Simulation summary

Calculations on wurtzite boron arsenide with rSCAN yield an orientationally averaged effective hole mass (harmonic average) of 0.281 m0.
With revPBE, we obtain for wurtzite CdSe (space group P63mc) (at 3 GPa) an orientationally averaged effective hole mass (harmonic average) of 0.214 m0. In experiments on CdSe (P63mc) at ambient pressure, the hole mass is 0.6 m_e.
With DFT-LDA, we obtain for cubic rubidium telluride (remark: doubtful) an orientationally averaged effective hole mass (harmonic average) of 1.863 m0.
With rSCAN, we obtain for rock-salt cesium hydride (space group Fm-3m, #225) an orientationally averaged effective hole mass (harmonic average) of 0.719 m0.
With DFT (PBE), we obtain for TiSiC2 (space group P-4m2) an orientationally averaged effective hole mass (harmonic average) of 1.231 m0.
With GLLB-SC, we obtain for ordered Sc0.5Al0.5N (space group P3m1, #156) (in the unit cell of GaAlN2) an orientationally averaged effective hole mass (harmonic average) of 2.443 m0.
With DFT (PBE), we obtain for AlBPSb (space group P3m1) an orientationally averaged effective hole mass (harmonic average) of 0.282 m0.
Calculations on ordered Ga0.25Al0.75Sb (space group P-4m2, #115) with DFT (PBEsol) yield an orientationally averaged effective hole mass (harmonic average) of 0.136 m0, a Hill shear modulus of 29.42 GPa, a VRH Young's modulus of 74.58 GPa, an elastic modulus C11 of 98.25 GPa and an elastic modulus C12 of 22.51 GPa.
With r²SCAN+D3(BJ), we obtain for GeSSe (space group P3m1) (remark: doubtful) an orientationally averaged effective hole mass (harmonic average) of 0.513 m0.
Calculations on zinc-blende Si0.5Ge0.5 ((001) biaxial strain, ε∥ = +1%, ε⊥ = 0) with DFT (PBE) yield an orientationally averaged effective hole mass (harmonic average) of 0.138 m0.
With DFT (PBEsol), we obtain for cadmium telluride an orientationally averaged effective hole mass (harmonic average) of 0.133 m0, a Hill shear modulus of 14.08 GPa, a VRH Young's modulus of 37.98 GPa, an elastic modulus C11 of 53.14 GPa and an elastic modulus C12 of 36.07 GPa. In the lab, it shows a hole mass of 0.66 m_e (zincblende), a shear modulus of 14 GPa (polycrystal, 298 K), a Young's modulus of 37 GPa (zincblende), a C11 of 53.8 GPa (single crystal, 300 K) and a C12 of 36.5 GPa (zinc blende).
With DFT-LDA, we obtain for NaNbN2 (space group R-3m) an orientationally averaged effective hole mass (harmonic average) of 0.304 m0.
Calculations on antifluorite potassium selenide with DFT (PBE) (remark: doubtful) yield an orientationally averaged effective hole mass (harmonic average) of 3.038 m0.
Calculations on delafossite ScCuO2 (space group R-3m, #166) with DFT (PBEsol) (remark: doubtful) yield an orientationally averaged effective hole mass (harmonic average) of 0.900 m0.
Calculations on Ca3NSb (space group Pm-3m, #221) with DFT (PBEsol) yield an orientationally averaged effective hole mass (harmonic average) of 0.137 m0.
With r2SCAN meta-GGA, we obtain for zinc oxide ((0001) biaxial strain, ε∥ = +3.6%, ε⊥ = 0) an orientationally averaged effective hole mass (harmonic average) of 0.524 m0. In experiments on unstrained ZnO (wurtzite, P63mc), the hole mass is 0.59 m_e.
With DFT (PBE), we obtain for Sr2ZnN2 (space group I4/mmm, #139) (remark: doubtful) an orientationally averaged effective hole mass (harmonic average) of 0.801 m0.
Calculations on GaScInN3 (space group I4mm, #107) with PW91 (remark: doubtful) yield an orientationally averaged effective hole mass (harmonic average) of 0.586 m0.
With MS2, we obtain for zinc-blende silicon carbide an orientationally averaged effective hole mass (harmonic average) of 0.500 m0. Experimentally, it has a hole mass of 0.45 m_e (3C).
With DFT (PBEsol), we obtain for indium(I) iodide (space group Cmcm, #63) (at 1 gigapascals) an orientationally averaged effective hole mass (harmonic average) of 0.158 m0, a Hill shear modulus of 13.00 GPa, a VRH Young's modulus of 33.58 GPa, a Poisson's ratio νH in the Hill approximation of 0.292 and a polycrystalline longitudinal sound velocity of 2.705 km s⁻¹.
With r2SCAN meta-GGA, we obtain for Rb3TaO8 (space group I-42m, #121) (remark: doubtful) an orientationally averaged effective hole mass (harmonic average) of 4.446 m0.
Calculations on cubic boron nitride (under uniaxial strain of +2.4% in the [110] direction, other dimensions fixed) with TPSS yield an orientationally averaged effective hole mass (harmonic average) of 0.573 m0, a strain energy Es of 9.069 meV atom⁻¹ and a σ (uniaxial, tension positive) of 20.41 GPa.
With AM05, we obtain for lead metaantimonate (space group P-31m, #162) an orientationally averaged effective hole mass (harmonic average) of 0.718 m0.
With revPBE, we obtain for carbon (space group Fd-3m, #227) ((001) biaxial strain, ε∥ = +2%, ε⊥ = 0) an orientationally averaged effective hole mass (harmonic average) of 0.334 m0. In the lab, C (diamond, Fd-3m) shows a hole mass of 1.1 m_e (single crystal, 1e+16 carriers per cm³, 300 K, type IIb, p-type, optical).
Calculations on Rb2NaRhF6 (space group Fm-3m, #225) with LDA (VWN) (remark: doubtful) yield an orientationally averaged effective hole mass (harmonic average) of 6.683 m0.
With DFT-LDA, we obtain for rhombohedral BTO (+1.5% axial strain in the [0001] direction) (remark: doubtful) an orientationally averaged effective hole mass (harmonic average) of 1.141 m0.
Calculations on rock-salt NaCl (space group Fm-3m) (at 6 GPa) with SCAN yield an orientationally averaged effective hole mass (harmonic average) of 1.111 m0.
With GLLB-SC, we obtain for zinc telluride (+1% axial strain in the [111] direction) an orientationally averaged effective hole mass (harmonic average) of 0.213 m0. In experiments on unstrained ZnTe (zinc blende, F-43m), the hole mass is 0.6 m_e (single value).
Calculations on InAl2P2As (space group I-4m2, #119) with DFT-LDA yield an orientationally averaged effective hole mass (harmonic average) of 0.231 m0.
With DFT (PBEsol), we obtain for T2-MgAl2C2 (space group P-3m1) (-1% uniaxial strain along [11-20]) (remark: doubtful) an orientationally averaged effective hole mass (harmonic average) of 0.617 m0.
Calculations on CaCN2 (space group R-3m) with GLLB-SC yield an orientationally averaged effective hole mass (harmonic average) of 0.994 m0.
Calculations on rhombohedral germanium telluride (at 1.5 gigapascals) with DFT (PBEsol) (remark: doubtful: the gap is so narrow that the bands may be inverted) yield an orientationally averaged effective hole mass (harmonic average) of 0.100 m0. As measured, GeTe (R3m) has a hole mass of 0.3 m_e (2e+20 carriers per cm³, density-of-states).